DFT results

1T-nickel ditelluride (space group P-3m1, No. 164), (10-10) in-plane biaxial strain of -1.5% | PBE+D3(BJ) | mean atomic volume 21 Å3/atom [experimental value: unstrained NiTe2 (P-3m1): volume 22.94 Å³/atom (diffraction)]
2H-tungsten diselenide (space group P63/mmc, No. 194), +1.5% [1-100]/[0001] shear strain | PBE+D3(BJ) | average nearest-neighbour interatomic distance 2.535 Å | shortest bond length from W to its first coordination sphere 2.535 Å | maximum distance from W to its first-shell neighbors 2.537 Å
Mn3Co6Ga2Sn (space group P-3m1) | MACE-MPA-0 (machine-learned potential) | B0 167 GPa
Gd2CuO4 (gadolinium cuprate) (space group I4/mmm, No. 139), -1.5% axial strain in the [001] direction | GGA-PBE | mean ε_trans 0.204 %
Mg2AlGa3O8 (space group R-3m, No. 166) | mBJ | hole effective mass (harmonic mean over directions) 1.701 m_0
AsS (arsenic monosulfide) (space group C2/c, No. 15) | HSE06@PBE | computed direct band gap 2.450 eV
HfNiAl2 (space group I4/mmm, No. 139), under an applied pressure of 4.5 GPa | GGA-PBEsol | mean atomic volume 15 Å3/atom
normal spinel manganese gallate | LDA+U | largest atomic spin magnetic moment 4.430 μB [experimental value: ordered moment 3.6 μB (spinel, for Mn, Mn2+ on tetrahedral A sites, neutron diffraction)]
Ag3Au3GaSb (space group R3m) | LAK (remark: doubtful: it includes the strain energy of another functional's geometry) | formation enthalpy 0.1 eV/atom
ordered Sc0.5Al0.5N (space group R-3m, No. 166) | vdW-DF-cx | mean atomic volume 10 Å3/atom
Hf3TiN4 (space group C2/m), +1.5% biaxial strain in the (010) plane | GGA-PBE | mean atomic volume 12 Å3/atom
Cd5S2SeTe2 (space group R3m, No. 160), -0.75% axial strain in the [0001] direction | GGA-PBEsol | lowest ω_opt(Γ) (< 0 if imaginary) 20.27 cm⁻¹